LDA gives Sr2ZrTiO6 (Fm-3m, no. 225) a mass per unit volume of 5.407 g/cm³, a mean NN distance of 2.119 angstrom, a lattice parameter a of 7.959 angstrom, an average distance from Ti to its 6 nearest neighbors of 1.930 angstrom and an average distance from Zr to its 6 nearest neighbors of 2.049 angstrom.
PBE gives Mg3ZnO4 (Pm-3m, no. 221) a mass per unit volume of 4.306 g/cm³, a mean NN distance of 2.136 angstrom, a lattice parameter a of 4.273 angstrom, an average distance from Mg to its 6 nearest neighbors of 2.136 angstrom and an average distance from Zn to its 6 nearest neighbors of 2.136 angstrom.
PBE gives LaY2Al3O9 (P-3m1, no. 164) a mass per unit volume of 5.694 g/cm³, a mean NN distance of 2.011 angstrom, a lattice parameter a of 5.301 angstrom, a cell length c of 6.491 angstrom, an average distance from La to its 12 nearest neighbors of 2.671 angstrom and an average distance from Y to its 12 nearest neighbors of 2.640 angstrom.
LDA predicts that Pt4Ag4MgPb3 (Pmm2, no. 25) has a mass per unit volume of 13.80 g/cm³, a mean NN distance of 2.792 angstrom, a lattice parameter a of 5.401 angstrom, a lattice constant b of 5.523 angstrom, a cell length c of 7.496 angstrom and an average distance from Pb to its 16 nearest neighbors of 3.218 angstrom.
PBEsol gives Zr3Si3N8 (R-3m, no. 166) a mass per unit volume of 5.152 g/cm³, a mean NN distance of 1.970 angstrom, a lattice parameter a of 5.876 angstrom, a cell length c of 15.20 angstrom and an average distance from Zr to its 4 nearest neighbors of 2.090 angstrom.
PBE predicts that Tl3NSeS2 (Cm, no. 8) has a mass per unit volume of 6.891 g/cm³, a mean NN distance of 2.338 angstrom, a lattice parameter a of 6.929 angstrom, a lattice constant b of 9.698 angstrom, a cell length c of 6.195 angstrom and an angle between the a and c axes of the conventional cell of 116.9 degrees.
PBEsol predicts that Ga2AlInS6 (R3, no. 146) has a mass per unit volume of 4.215 g/cm³, a mean NN distance of 2.404 angstrom, a lattice parameter a of 6.216 angstrom, a cell length c of 16.73 angstrom, an average distance from Al to its 6 nearest neighbors of 2.431 angstrom and an average distance from In to its 6 nearest neighbors of 2.598 angstrom.
PBEsol gives ScInAlGaO6 (R3, no. 146) a mass per unit volume of 5.609 g/cm³, a mean NN distance of 1.948 angstrom, a lattice parameter a of 5.167 angstrom, a cell length c of 13.54 angstrom, an average distance from Al to its 6 nearest neighbors of 1.940 angstrom and an average distance from Ga to its 6 nearest neighbors of 2.016 angstrom.
PBE gives corundum-type titanium(III) oxide a mass per unit volume of 4.520 g/cm³, a mean NN distance of 2.023 angstrom, a lattice parameter a of 5.107 angstrom, a cell length c of 14.03 angstrom and an average distance from Ti to its 6 nearest neighbors of 2.052 angstrom. Experiment gives it a density of 4.486 g/cm³ (298 K) and a = 5.149, c = 13.642 Å (corundum, 298 K).
PBE gives tetragonal SrHfO3 (I4/mcm) a mass per unit volume of 7.504 g/cm³, a mean NN distance of 2.194 angstrom, a lattice parameter a of 5.779 angstrom, a cell length c of 8.325 angstrom and an average distance from Hf to its 6 nearest neighbors of 2.085 angstrom. Experimentally, SrHfO3 (perovskite) has a density of 7.74 g/cm³ (from unit-cell volume).
PBE predicts that KLaHf2O6 (Fm-3m) has a mass per unit volume of 7.449 g/cm³, a mean NN distance of 2.235 angstrom, a lattice parameter a of 8.256 angstrom and an average distance from Hf to its 6 nearest neighbors of 2.064 angstrom.
PBEsol predicts that Co2Ta5NbS12 (P321, no. 150) has a mass per unit volume of 7.790 g/cm³, a mean NN distance of 2.333 angstrom, a lattice parameter a of 5.671 angstrom, a cell length c of 11.48 angstrom, an average distance from Ta to its 6 nearest neighbors of 2.460 angstrom and an average distance from Nb to its 6 nearest neighbors of 2.462 angstrom.
PBEsol predicts that Li2CdSiO4 (Pmn21) has a mass per unit volume of 4.137 g/cm³, a mean NN distance of 1.786 angstrom, a lattice parameter a of 6.455 angstrom, a lattice constant b of 5.365 angstrom, a cell length c of 5.062 angstrom and an average distance from Si to its 4 nearest neighbors of 1.649 angstrom.
PBEsol gives Ge4Te3Se (R3m, no. 160) a mass per unit volume of 6.163 g/cm³, a mean NN distance of 2.729 angstrom, a lattice parameter a of 8.225 angstrom, a cell length c of 10.38 angstrom, an average distance from Te to its 6 nearest neighbors of 2.950 angstrom and an average distance from Se to its 6 nearest neighbors of 2.943 angstrom.
PBEsol predicts that Co4HfZrSi4 (Cmmm, no. 65) has a mass per unit volume of 7.856 g/cm³, a mean NN distance of 2.346 angstrom, a lattice parameter a of 5.228 angstrom, a lattice constant b of 9.558 angstrom, a cell length c of 5.227 angstrom and an average distance from Hf to its 16 nearest neighbors of 2.941 angstrom.
LDA gives In2Al2As3Sb (Amm2) a mass per unit volume of 4.965 g/cm³, a mean NN distance of 2.527 angstrom, a lattice parameter a of 4.194 angstrom, a lattice constant b of 8.448 angstrom, a cell length c of 11.90 angstrom and an average distance from Al to its 4 nearest neighbors of 2.513 angstrom.
PBEsol gives Gd2ThFe9 (R3m) a mass per unit volume of 9.986 g/cm³, a mean NN distance of 2.545 angstrom, a lattice parameter a of 5.009 angstrom, a cell length c of 24.09 angstrom, an average distance from Th to its 16 nearest neighbors of 3.015 angstrom and an average distance from Gd to its 16 nearest neighbors of 3.038 angstrom.
PBEsol predicts that AgBa3N (P6_3/mmc, no. 194) has a mass per unit volume of 5.460 g/cm³, a mean NN distance of 2.866 angstrom, a lattice parameter a of 7.589 angstrom, a cell length c of 6.510 angstrom and an average distance from Ag to its 12 nearest neighbors of 3.894 angstrom.
PBE predicts that LiSbO3 (lithium antimonate) (R-3, no. 148) has a mass per unit volume of 4.946 g/cm³, a mean NN distance of 2.020 angstrom, a lattice parameter a of 5.274 angstrom, a cell length c of 14.78 angstrom and an average distance from Sb to its 6 nearest neighbors of 2.023 angstrom. In experiments on it, c = 14.57 Å (powder).
PBEsol gives CoOs5 (R32, no. 155) a mass per unit volume of 20.95 g/cm³, a mean NN distance of 2.634 angstrom, a lattice parameter a of 4.655 angstrom, a cell length c of 12.80 angstrom, an average distance from Os to its 12 nearest neighbors of 2.663 angstrom and an average distance from Co to its 12 nearest neighbors of 2.660 angstrom.
PBE+D3(BJ) gives Bi2Sb2Te5Se (Pm) a mass per unit volume of 7.220 g/cm³, a mean NN distance of 3.003 angstrom, a lattice parameter a of 7.430 angstrom, a lattice constant b of 4.289 angstrom, a cell length c of 10.25 angstrom and an angle between the a and c axes of the conventional cell of 103.9 degrees.
PBEsol predicts that In3AlP3Sb (Aem2, no. 39) has a mass per unit volume of 4.697 g/cm³, a mean NN distance of 2.475 angstrom, a lattice parameter a of 8.407 angstrom, a lattice constant b of 8.352 angstrom, a cell length c of 11.81 angstrom and an average distance from Sb to its 4 nearest neighbors of 2.724 angstrom.
PBEsol gives Sr2PrSbO6 (Fm-3m, no. 225) a mass per unit volume of 5.856 g/cm³, a mean NN distance of 2.219 angstrom, a lattice parameter a of 8.460 angstrom and an average distance from Sr to its 12 nearest neighbors of 2.994 angstrom. In the lab, Sr2PrSbO6 (tetragonal) shows a density of 6.02 g/cm³.
PBEsol predicts that Zn4Se3S (Cm, no. 8) has a mass per unit volume of 5.097 g/cm³, a mean NN distance of 2.383 angstrom, a lattice parameter a of 14.60 angstrom, a lattice constant b of 3.931 angstrom, a cell length c of 6.808 angstrom and an angle between the a and c axes of the conventional cell of 117.8 degrees.
PBEsol predicts that Ag3NbTeS3 (R3m) has a mass per unit volume of 4.937 g/cm³, a mean NN distance of 2.431 angstrom, a lattice parameter a of 8.704 angstrom, a cell length c of 9.848 angstrom, an average distance from S to its 4 nearest neighbors of 2.455 angstrom and an average distance from Te to its 4 nearest neighbors of 2.723 angstrom.
PBE predicts that Na2HgSI (P4/mmm) has a mass per unit volume of 4.295 g/cm³, a mean NN distance of 2.895 angstrom, a lattice parameter a of 5.488 angstrom, a cell length c of 5.206 angstrom, an average distance from Na to its 2 nearest neighbors of 2.744 angstrom and an average distance from Hg to its 2 nearest neighbors of 2.603 angstrom.
r2SCAN gives Cu7AuAg4Sn4 (P-43m, no. 215) a mass per unit volume of 9.962 g/cm³, a mean NN distance of 2.721 angstrom, a lattice parameter a of 6.367 angstrom, an average distance from Cu to its 8 nearest neighbors of 2.748 angstrom and an average distance from Au to its 8 nearest neighbors of 2.824 angstrom.
r2SCAN gives Na4SeSO8 (F222, no. 22) a mass per unit volume of 2.984 g/cm³, a mean NN distance of 1.783 angstrom, a lattice parameter a of 5.987 angstrom, a lattice constant b of 9.914 angstrom, a cell length c of 12.41 angstrom and an average distance from Se to its 4 nearest neighbors of 1.645 angstrom.
PBEsol predicts that SnAl2GeO6 (R3, no. 146) has a mass per unit volume of 5.530 g/cm³, a mean NN distance of 1.939 angstrom, a lattice parameter a of 5.103 angstrom, a cell length c of 13.63 angstrom and an average distance from Al to its 6 nearest neighbors of 1.958 angstrom.
PBEsol gives Y2Sc2AlInN6 (P2/m) a mass per unit volume of 5.637 g/cm³, a mean NN distance of 2.258 angstrom, a lattice parameter a of 5.651 angstrom, a lattice constant b of 3.277 angstrom, a cell length c of 7.851 angstrom and an angle between the a and c axes of the conventional cell of 90.21 degrees.
PBEsol predicts that Mo6CoNiB6 (C2/m, no. 12) has a mass per unit volume of 8.918 g/cm³, a mean NN distance of 2.080 angstrom, a lattice parameter a of 8.379 angstrom, a lattice constant b of 3.154 angstrom, a cell length c of 10.69 angstrom and an angle between the a and c axes of the conventional cell of 90.03 degrees.
r2SCAN predicts that Hf2ZrW3N6 (P3, no. 143) has a mass per unit volume of 12.92 g/cm³, a mean NN distance of 2.093 angstrom, a lattice parameter a of 5.246 angstrom, a cell length c of 5.843 angstrom, an average distance from Hf to its 3 nearest neighbors of 2.152 angstrom and an average distance from Zr to its 3 nearest neighbors of 2.225 angstrom.